DFT results

interface of Al0.6875Ga0.3125As with AlAs0.8125P0.1875, pseudomorphic on GaAs(001) by HSE06+SOC → CBO (AlAs0.8125P0.1875 relative to Al0.6875Ga0.3125As) -0.254 eV, VBO (Al0.6875Ga0.3125As relative to AlAs0.8125P0.1875) 0.259 eV, theoretical band gap of Al0.6875Ga0.3125As 1.954 eV, theoretical band gap of AlAs0.8125P0.1875 1.959 eV
MgS0.1875Se0.8125/Zn0.6875Cd0.3125S0.375Te0.625 on InP(001) by HSE06+SOC → CBO (Zn0.6875Cd0.3125S0.375Te0.625 relative to MgS0.1875Se0.8125) -0.414 eV, VBO (MgS0.1875Se0.8125 relative to Zn0.6875Cd0.3125S0.375Te0.625) -1.696 eV, theoretical band gap of MgS0.1875Se0.8125 3.606 eV, theoretical band gap of Zn0.6875Cd0.3125S0.375Te0.625 1.496 eV
RbNdS2(10-14) with a CdCN2(01-12) overlayer by r2SCAN+rVV10 → separation work 0.59 J/m², closest atomic contact across the interface 2.43 angstrom, interface dipole (ID) 0.63 eV
interface of Al0.5625Ga0.4375As0.1875Sb0.8125 with GaSb, pseudomorphic on GaSb(001) by HSE06+SOC → CBO (GaSb relative to Al0.5625Ga0.4375As0.1875Sb0.8125) -0.313 eV, VBO (Al0.5625Ga0.4375As0.1875Sb0.8125 relative to GaSb) -0.319 eV, theoretical band gap of Al0.5625Ga0.4375As0.1875Sb0.8125 1.221 eV, theoretical band gap of GaSb 0.589 eV
Ba2ZnN2(001) with a NdHg(100) overlayer by r2SCAN+rVV10 (remark: this method failed a lab check: work of separation) → separation work 1.56 J/m²
crystalline Mo3VN4/amorphous Al2O3 by r2SCAN with HSE06 band edges (remark: a learned potential made the glass; doubtful) → φ_Bp 4.519 eV
Li2Te(110) grown on HfGeO4(112) by r2SCAN+rVV10 with HSE06 band edges → VBO (Li2Te relative to HfGeO4) 2.34 eV, CBO (Li2Te relative to HfGeO4) -0.98 eV
CaPb3 on CdS(000-1) by r2SCAN with HSE06 band edges (remark: this method failed its lab check) → φ_Bn -0.53 eV, φ_Bp 2.70 eV
Be4B on InGaP2(001) by DFT-r2SCAN → γ_int 0.75 J/m²
La2O2Te(102) with a MgSiAs2(110) overlayer by r2SCAN+rVV10 → separation work 0.88 J/m², closest atomic contact across the interface 1.68 angstrom, interface dipole (ID) 1.75 eV
F-43m CuBr(110) on F-43m InP(110) by r2SCAN+rVV10 → separation work 1.00 J/m², minimum atom–atom separation across the interface 2.18 angstrom, interfacial dipole step Δ_dip 0.10 eV
Pt2Ga3/β-Ga2O3(001) stack by r2SCAN with HSE06 band edges (remark: this method failed its lab check) → φ_Bn 1.22 eV, φ_Bp 2.97 eV
PbZrO3(100) with a Sc5Si3(10-10) overlayer by r2SCAN+rVV10 (remark: this method failed a lab check: work of separation) → separation work 1.67 J/m²
ZrN/GaSb(110) stack by r2SCAN with HSE06 band edges (remark: this method failed a lab check: a barrier's change between two contacts on one III–V crystal; this method failed a lab check: a barrier's change between two nitrides or other such compounds on Si or Ge) → φ_Bn 0.59 eV, φ_Bp -0.06 eV
InGaP2(100) [zincblende (110)] with a Co2FeAl(110) overlayer by r2SCAN+rVV10 (remark: this method failed a lab check: work of separation) → separation work 2.54 J/m²
AlInP2 (P-4m2) by dielectric-dependent hybrid r2SCAN → theoretical bandgap including spin-orbit coupling 2.40 eV; vs observed: In0.5Al0.5P (zincblende random alloy, F-43m): smallest direct gap = 2.6 eV (film, low-temperature optical absorption)